Calculated properties

[GGA-PBEsol] cubic Mo3Pd (space group Pm-3m): cell volume per atom = 15.0 Å3/atom
[PET-MAD-S 1.6+D3(BJ) (machine-learned potential)] HfZr3O8 (space group Amm2), -3% biaxial strain in the (001) plane: cell volume per atom = 10.6 Å3/atom
[GGA-PBE] orthorhombic AlWMo (space group Imm2), pressurized to 8 GPa: cell volume per atom = 15.2 Å3/atom
[GGA-PBE] trigonal GaAlPSb (space group P3m1): cell volume per atom = 25.1 Å3/atom
[GGA-PBEsol] monoclinic Y2ScInN4 (space group C2/m), uniaxial [001] strain of -1.2%: cell volume per atom = 13.0 Å3/atom
[PET-MAD-S 1.6 (machine-learned potential)] trigonal Ga3AlN4 (space group P3m1): cell volume per atom = 11.1 Å3/atom
[PBE+D3(BJ)] monoclinic HfZrV2S8 (space group P2/m): cell volume per atom = 18.8 Å3/atom
[PET-OMat-S (machine-learned potential)] CuAu-ordered copper indium diselenide, uniaxial [001] strain of +3%: cell volume per atom = 25.5 Å3/atom [experiment: unstrained CuInSe2 (I-42d): volume 24.29 Å³/atom (diffraction)]
[GGA-PBE] wurtzite tin carbide: cell volume per atom = 16.7 Å3/atom
[r2SCAN meta-GGA] monoclinic In2GaAlO6 (space group Cm): cell volume per atom = 11.6 Å3/atom
[GGA-PBE] tetragonal CoNiAl2 (space group P4/mmm), (110) biaxial strain, ε = -1.2%: cell volume per atom = 11.8 Å3/atom
[rev-vdW-DF2] hexagonal WPF (space group P-6m2): cell volume per atom = 15.0 Å3/atom